DFT results

Q: What does r²SCAN give for MnAg₃Zn₄ (P4/mmm, #123)?
A: The bulk modulus B0 is 104 GPa.

Q: What does r²SCAN give for MnCoRhGa (F4̄3m, #216)?
A: The bulk modulus B0 is 169 GPa.

Q: What does r²SCAN give for MgNi₅Al₄ (P4/mmm, #123)?
A: The bulk modulus B0 is 149 GPa.

Q: What does r²SCAN give for Ba2SrAl2Ge2 (Immm)?
A: The bulk modulus B0 is 36 GPa.

Task: estimate the r²SCAN result for ordered Hf₀.₅Zr₀.₅Pd₂Ga (P6̄m2, #187).
Answer: bulk modulus B0 164 GPa

Q: What does r2SCAN+U give for clinopyroxene manganese metagermanate?
A: The bulk modulus B0 is 116 GPa.

Q: What does r²SCAN give for Ba3Er4O9 (R32)?
A: The bulk modulus B0 is 117 GPa.

Task: estimate the r²SCAN result for HfTaB₄ (P6/mmm, #191).
Answer: bulk modulus B0 286 GPa

Task: estimate the r²SCAN result for Y₂Cu₄ZnSi₃ (P4̄m2, #115).
Answer: bulk modulus B0 120 GPa

Q: What does r²SCAN give for Ag₇Sb (Fm3̄m, #225)?
A: The bulk modulus B0 is 93 GPa.

Task: estimate the r²SCAN result for CrCoNiRh (Pmmm, #47).
Answer: bulk modulus B0 183 GPa

Task: estimate the r²SCAN result for HfMnSi (Pnma, #62).
Answer: bulk modulus B0 138 GPa

Q: What does r²SCAN give for LaAg₄Si₂ (Cmmm, #65)?
A: The bulk modulus B0 is 97 GPa.

Task: estimate the r²SCAN result for TiTa4Nb (P-3m1).
Answer: bulk modulus B0 175 GPa

Task: estimate the r²SCAN result for Fe3B (Cmcm).
Answer: bulk modulus B0 213 GPa

Task: estimate the r²SCAN result for Co28Ni (I-43m).
Answer: bulk modulus B0 218 GPa

Measurements on FeF3 (R-3c) find a bulk modulus of 14 GPa (time-of-flight neutron powder diffraction to 8.28 GPa).
Task: estimate the r2SCAN+U result for rhombohedral FeF3 (R-3c).
Answer: bulk modulus B0 25 GPa

Task: estimate the r2SCAN+rVV10 result for Rb₂NbCl₆ (I4/mmm, #139).
Answer: bulk modulus B0 19 GPa

Task: estimate the r2SCAN+rVV10 result for C₆H₁₈SSi₂ (C2/c, #15).
Answer: bulk modulus B0 7 GPa

Q: What does r²SCAN give for Mo4Ir5Zn (P4/mmm)?
A: The bulk modulus B0 is 302 GPa.

Q: What does r²SCAN give for Cu₄CrS₄ (I4̄2m, #121)?
A: The bulk modulus B0 is 82 GPa.

Q: What does r²SCAN give for SrPdCd₂ (Cmcm, #63)?
A: The bulk modulus B0 is 50 GPa.

Task: estimate the r²SCAN result for PdSiF6 (R-3).
Answer: bulk modulus B0 40 GPa

Q: What does r²SCAN give for ErOs2 (P63/mmc)?
A: The bulk modulus B0 is 233 GPa.